Computed values

According to DFT (PBEsol), NpPd3 (space group #194) has a total magnetic moment per atom of 0.83 μ_B/atom. At the DFT (PBEsol) level, antipolar orthorhombic ZrO2 (+1.6% biaxial strain in the (001) plane, other dimensions held) shows an electron band mass of 1.34 m_e. According to hybrid DFT (HSE06), Sn5S2Se2Te (space group #160) (-0.8% biaxial strain in the (10-10) plane) (remark: doubtful: the cells may differ in a second way, such as a distortion that only some of them made, so their differences needn't come from the stated change) has a calculated lowest direct band-gap energy E_dir of 0.174 eV, a ΔE vs. the undeformed cell of 0.558 meV per atom and a half-trace of the in-plane stress tensor (compression negative) of 0.215 GPa. At the rev-vdW-DF2 level, W2MoS2Se2Te2 (space group P3m1) (-3% biaxial strain in the (0001) plane) shows a ΔE vs. the undeformed cell of 28.45 meV per atom and a half-trace of the in-plane stress tensor (compression negative) of -7.257 GPa. According to AM05, ZrCoGe (space group #62) (+2% uniaxial strain along [010]) has a mean density of states in a window of roughly ±0.4 eV centred on EF of 0.744 states/eV per atom. According to PET-OMAD-S (machine-learned potential), Mg2Ti4CN (space group #164) (-3% uniaxial strain along [0001]) has a mean atomic volume of 14.3 Å³/atom. Measurements on unstrained C4H10Cl2N10Zn (C2/c) find a volume of 11.06 Å³/atom (120 K, diffraction). According to PET-MAD-S 1.6+D3(BJ) (machine-learned potential), C4H10Cl2N10Zn (space group #15) (+1.2% biaxial strain in the (001) plane) has a mean atomic volume of 10.9 Å³/atom. At the DFT (PBEsol) level, Mg2HfZrRh2Ga2 (space group #115) (P-4m2 order with 33% unlike pairs) shows a calculated band gap of 0.00 eV. According to hybrid DFT (HSE06), Hf4ZrVN4 (space group #8) has a calculated band gap of 0.00 eV. According to hybrid DFT (HSE06), WCo7 (space group #225) (-1% biaxial strain in the (001) plane) has a calculated band gap of 0.00 eV. According to GW (G0W0@r2SCAN), YAuOSe (space group #67) has a calculated lowest direct band-gap energy E_dir of 0.924 eV. According to PET-OMAD-S (machine-learned potential), AgPbSeF (space group #129) (+2% biaxial strain in the (001) plane, other dimensions held) has a ΔE vs. the undeformed cell of 7.021 meV per atom and a half-trace of the in-plane stress tensor (compression negative) of 2.704 GPa. When InTe (Fm-3m) at ambient pressure is measured, the volume is 29.22 Å³/atom (diffraction). According to hybrid DFT (HSE06), InTe (space group Fm-3m) (at 1.5 GPa) has a mean atomic volume of 29.0 Å³/atom. In experiments on WSe2 (P63/mmc) at ambient pressure, the smallest direct gap is 1.62 eV (300 K, piezoreflectance). At the HSEsol level, WSe2 (space group P-6m2) (at 1 GPa) shows a calculated lowest direct band-gap energy E_dir of 1.960 eV. According to PET-OMat-S (machine-learned potential), Y2ScInN (space group #123) has a VRH shear modulus G of 67.83 GPa, a Young's modulus (Voigt–Reuss–Hill average) of 162.8 GPa, a c11 of 183.2 GPa, a c12 of 38.47 GPa, a c13 of 49.95 GPa and a c33 of 171.2 GPa. At the DFT (PBEsol) level, Ti2NbSiGe5 (space group #5) (at 8 GPa) shows a mean atomic volume of 14.6 Å³/atom. According to SevenNet-l3i5 (machine-learned potential), ScInS2 (space group #160) has a mean atomic volume of 22.7 Å³/atom. Experiment gives unstrained NbN (phase not stated) a band gap of 0 eV (a metal, no gap). According to PBEsol+DMFT, WC-type NbN (space group P-6m2) (+1.5% shear strain between [11-20] and [1-100]) has a calculated band gap of 0.00 eV. According to HSE06+D3(BJ), C4S6 (space group #14) (at 1.5 GPa) has a calculated lowest direct band-gap energy E_dir of 2.044 eV. At the DFT (r2SCAN) level, Sr2ZnH6 (space group #164) shows a mean atomic volume of 11.4 Å³/atom. According to LAK, HfPd4Al3 (space group R-3m) has a mean density of states in a window of roughly ±0.2 eV centred on EF of 0.450 states/eV per atom. At the HSE06+D3 level, C2H5F6N2Sb (space group P21/c) shows an electron band mass of 1.23 m_e. At the hybrid DFT (HSE06) level, HfAgGe2 (space group #129) (remark: without LO-TO splitting) shows a highest Γ-point phonon frequency of 209 1/cm. At the DFT-LDA level, CoNiAl2 (space group #11) (on the lattice of CoNiSi2) shows a mean density of states in a window of roughly ±0.2 eV centred on EF of 0.684 states/eV per atom.